DFT results

| Formula | Symmetry | Case | Method | Volume [Å³ per atom] | expt. |
|---|---|---|---|---|---|
| tetragonal SrCu2S2 | I4/mmm, tetragonal | - | optPBE-vdW | 18 | - |
| tetragonal potassium metaniobate | P4mm, tetragonal | - | DFT-PBEsol | 13 | volume = 12.98 Å³/atom (diffraction) |
| orthorhombic AlBN2 | Pmc21, orthorhombic | pressurized to 6 GPa | DFT (LDA) | 8 | - |
| tetragonal ScAlN2 | I41/amd, tetragonal | - | PET-OMAD-S (machine-learned potential) | 10 | - |